Lattice constant a: theory against experiment

NaYTe4O10 (P42/nbc)
- calculated, PBE0: 9.028 Å
- calculated, DFT (r2SCAN): 8.987 Å
- calculated, DFT (LDA): 8.782 Å
- expt.: 8.934 Å (298 K, diffraction)

LiMnVF6 (P321)
- calculated, PBE+U: 8.861 Å
- expt.: 8.7 Å (trigonal, LiMnGaF6 type)
- expt.: 8.711 Å (293 K, diffraction)

V2AlC MAX phase (P63/mmc)
- calculated, hybrid DFT (HSE06): 2.874 Å
- calculated, DFT (r2SCAN): 2.886 Å
- calculated, PBE0: 2.869 Å
- expt.: 2.913 Å (H phase (Cr2AlC type))

NaPt2Se3 (P63mc)
- calculated, DFT (PBEsol): 7.411 Å
- expt.: 7.346 Å

LiDyS2 (R-3m)
- calculated, DFT (PBE): 3.911 Å
- expt.: 3.897 Å

rutile GeO2 (P42/mnm)
- calculated, DFT (PBE): 4.486 Å
- calculated, DFT (PBEsol): 4.426 Å
- calculated, hybrid DFT (HSE06): 4.409 Å
- expt.: 4.403 Å (rutile)
- expt.: 4.39 Å (rutile)

cubic CsMnF3
- calculated, DFT (r2SCAN): 4.319 Å
- calculated, DFT (PBEsol): 4.285 Å
- expt.: 4.328 Å (3C perovskite, X-ray diffraction)
- expt.: 4.331 Å (cubic perovskite (CsMnF3 II), high-pressure phase quenched to ambient conditions)

hexagonal ReB2
- calculated, hybrid DFT (HSE06): 2.889 Å
- calculated, DFT (PBE): 2.911 Å
- calculated, BEEF-vdW: 2.91 Å
- expt.: 2.899 Å (powder, 300 K, X-ray diffraction)
- expt.: 2.9 Å (diffraction)